HfZrVSe$_{6}$, sheet
functional: MS2
remark: doubtful: it includes the strain energy of another functional's geometry
energy of formation: -1.14 eV/atom

SbNbS$_{4}$ in P2/m
functional: r2SCAN+D3(BJ)-ATM+SOC
remark: doubtful: it includes the strain energy of another functional's geometry
energy of formation: -0.77 eV/atom

Hf$_{4}$S$_{4}$TeSe$_{3}$ in Cm
functional: MACE-MPA-0 (machine-learned potential)
remark: doubtful: it includes the strain energy of another functional's geometry
energy of formation: -1.40 eV/atom

MgHfRe2Fe2 in Pm
functional: r2SCAN meta-GGA
remark: doubtful: it includes the strain energy of another functional's geometry
energy of formation: -0.02 eV/atom

MoTe2 in P21/m, sheet, 1 layer
functional: DFT-LDA
remark: doubtful: it includes the strain energy of another functional's geometry
energy of formation: -0.22 eV/atom

RbKSeBr$_{3}$Cl$_{3}$ in R3m
functional: PBE+D3(BJ)
energy of formation: -1.22 eV/atom

ordered Hf$_{0.75}$Zr$_{0.25}$O$_{2}$ in P2$_{1}$
functional: SevenNet-l3i5 (machine-learned potential)
energy of formation: -3.49 eV/atom

Cr$_{5}$NbC$_{6}$ in Pmmm
functional: PET-OMat-S (machine-learned potential)
energy of formation: 0.07 eV/atom

Al$_{5}$InP$_{4}$As$_{2}$ in Cm
functional: PBE+D3
energy of formation: -0.52 eV/atom

GaP in R-3m
functional: PBE+D3
energy of formation: -0.32 eV/atom
experiment: GaP (F-43m): formation enthalpy -103.2 kJ/mol (298 K, tin solution calorimetry)

LaGe$_{2}$TaO$_{8}$ in I$\bar{4}$m2
functional: DFT (PBE)
energy of formation: -2.26 eV/atom

YNiAl in P$\bar{6}$2m
functional: MACE-MPA-0 (machine-learned potential)
energy of formation: -0.61 eV/atom

stishovite (SiO$_{2}$)
functional: DFT (PBEsol)
energy of formation: -2.73 eV/atom
experiment: formation enthalpy -874.4 kJ/mol (stishovite, 298 K)

Cu$_{3}$SbSe$_{4}$ in I$\bar{4}$2m
functional: WC
remark: doubtful: it includes the strain energy of another functional's geometry
energy of formation: -0.06 eV/atom
experiment: formation enthalpy -178.6 kJ/mol (powder, 298 K, EMF)

zinc-blende InSb in F-43m
functional: PBE+D3
energy of formation: -0.13 eV/atom
experiment: formation enthalpy -30.5 kJ/mol

Au4Cu in C2/m
functional: DFT (PBE)
energy of formation: -0.02 eV/atom